Crystal	Space group	System	Functional	Remark	Result	experiment
Al7 Co2 Cu2	C2/m	-	r²SCAN	-	volume per atom 13 A^3/atom	-
Cu1 Pt1 Sn6	R-3	lattice parameters set to PtAgSn6 values	HSE06	-	computed band gap Eg 0.0 eV	-
Au4 Bi1 In2 Sb1	Fmmm	-	r²SCAN	doubtful: it relaxed to a cell whose proportions differ from the given one's by over 8%	formation energy -0.1 eV atom⁻¹	-
Al3 Ca2 Ga5	Amm2	-	r²SCAN	-	volume per atom 20 A^3/atom	-
Ba4Rh2Au2CN	I4/mmm	-	OFR2	doubtful: it includes the strain energy of another functional's geometry	formation energy -0.5 eV atom⁻¹	-
Hg1 Se1 Te1 Zn1	Pmm2	-	PET-OMat-S (machine-learned potential)	-	formation energy -0.4 eV atom⁻¹	-
Cu2 Hg1 Se4 Si1	I-42m	-	vdW-DF2	-	bulk elastic modulus 45 GPa	-
CoPd3	Cmmm	-	LDA	-	volume per atom 13 A^3/atom	-
C12H12N2Te2	P-1	under 3 GPa	optPBE-vdW	-	computed minimum direct energy gap 1.248 eV	-
Al1 Ba1 Ge1 H1	P3m1	uniaxially strained by +1.5% along [0001]	GGA-PBEsol	-	length of lattice vector a 4.318 Å; unit-cell edge length c 5.166 Å; volumetric mass density 4.737 g/cm^3; mean NN distance 2.149 Å; minimum first-shell distance around Ge 2.533 Å; maximum first-shell Ge–neighbour separation r_max 2.533 Å	unstrained Al1 Ba1 Ge1 H1 (P3m1): a = 4.345, c = 5.216 Å (300 K, diffraction)
Ca1 Cu1 O2	P4/mmm	+5.4% shear deformation between [001] and [100]	WC	-	DOS near EF (about ±0.2 eV) 0.176 states/eV per atom; average Fermi velocity 6.685 10⁵ m/s; strain-induced change in total energy 4.172 meV atom⁻¹; shear stress τ 2.147 GPa	-
Cd3 Y1	Cmcm	under 2 GPa	GGA-PBEsol	-	volume per atom 23 A^3/atom	Cd3 Y1 (Cmcm) at ambient pressure: volume 23.13 Å³/atom (diffraction)
Nb1 Sn2	Fddd	(001)-plane biaxial strain: +0.8%	r²SCAN	-	DOS near EF (about ±0.4 eV) 0.500 states/eV per atom; strain-induced change in total energy 1.697 meV atom⁻¹; average in-plane normal stress (+ tensile, − compressive) 1.599 GPa	-
B2 Co1 Ni1	Amm2	-	GGA-PBEsol	-	DOS near EF (about ±0.2 eV) 0.512 states/eV per atom; average Fermi velocity 3.303 10⁵ m/s	-
normal spinel MgAl2O4	-	uniaxial strain ∥ [111]: +1.5%, transverse dimensions constant	r2SCAN-L	doubtful: the k-mesh, or the interpolation on it, may be too coarse	strong-absorption onset (α = 10 μm⁻¹) 6.189 eV	-
TiNb4	I4/m	at 6 GPa	r²SCAN	-	relative volume change -3.457 %	-